{"compound": "CuH12N2O6Sn", "space_group": "P-1, No. 2", "system": "(100) plane strained biaxially by -3%", "method": "rev-vdW-DF2", "net magnetization [μ_B/atom]": 0.0}
{"compound": "ordered Ga0.125Al0.875P", "space_group": "Pm, No. 6", "system": "uniaxial [010] strain of +2%", "method": "r2SCAN meta-GGA", "frequency of the lowest Γ-point optical mode (negative values denote imaginary frequencies) [1/cm]": 101.5, "mean clamped-ion dielectric constant": 7.632, "direction-averaged n(0)": 2.763}
{"compound": "Co2Cu2Ni3", "space_group": "R3m, No. 160", "system": "(0001) plane strained biaxially by -3%", "method": "DFT (PBE)", "mean atomic volume [Å^3/atom]": 11}
{"compound": "Fe7Pd", "space_group": "Im-3m", "method": "DFT-LDA", "maximum atom-resolved spin moment [μ_B]": 2.305}
{"compound": "Mo3S3Se5W", "space_group": "P3m1, No. 156", "system": "(0001) plane strained biaxially by -3%", "method": "GFN1-xTB (tight binding)", "remark": "doubtful: it relaxed to a cell whose proportions differ from the given one's by over 8%", "calculated lowest direct band-gap energy E_dir [eV]": 1.331}
{"compound": "MgTi", "space_group": "R-3m, No. 166", "method": "r2SCAN meta-GGA", "frequency of the lowest Γ-point optical mode (negative values denote imaginary frequencies) [1/cm]": 126.2}
{"compound": "Au3CsSe2", "space_group": "P-3m1, No. 164", "system": "(10-10) plane strained biaxially by -2.25%", "method": "DFT (PBE)", "mean atomic volume [Å^3/atom]": 34, "experiment": "unstrained Au3CsSe2 (P-3m1): volume = 29.64 Å³/atom (diffraction)"}
{"compound": "ordered Ga0.8Al0.2N", "space_group": "I-4m2, No. 119", "method": "DFT (PBEsol)", "average electron effective mass [m_e]": 0.18}
{"compound": "CdBr2", "system": "sheet", "method": "DFT (PBEsol)", "calculated lowest direct band-gap energy E_dir [eV]": 3.323}
{"compound": "CSn", "space_group": "P6_3mc, No. 186", "system": "(0001) plane strained biaxially by +3%", "method": "SevenNet-0 (machine-learned potential)", "mean atomic volume [Å^3/atom]": 17}
{"compound": "L12 NiPt3", "space_group": "Pm-3m, No. 221", "method": "AM05", "C44 [GPa]": 127.8, "maximum atom-resolved spin moment [μ_B]": 0.702, "ν_VRH": 0.332, "longitudinal sound speed in the polycrystalline material [km s⁻¹]": 4.619, "polycrystalline transverse sound velocity [km s⁻¹]": 2.314, "elastic-constant Debye temperature TD [K]": 321.6}
{"compound": "ordered In0.5Al0.5Sb", "space_group": "R3m, No. 160", "method": "DFT (PBEsol)", "crystallographic density Dx [g/cm^3]": 5.019, "average nearest-neighbour interatomic distance [angstrom]": 2.706}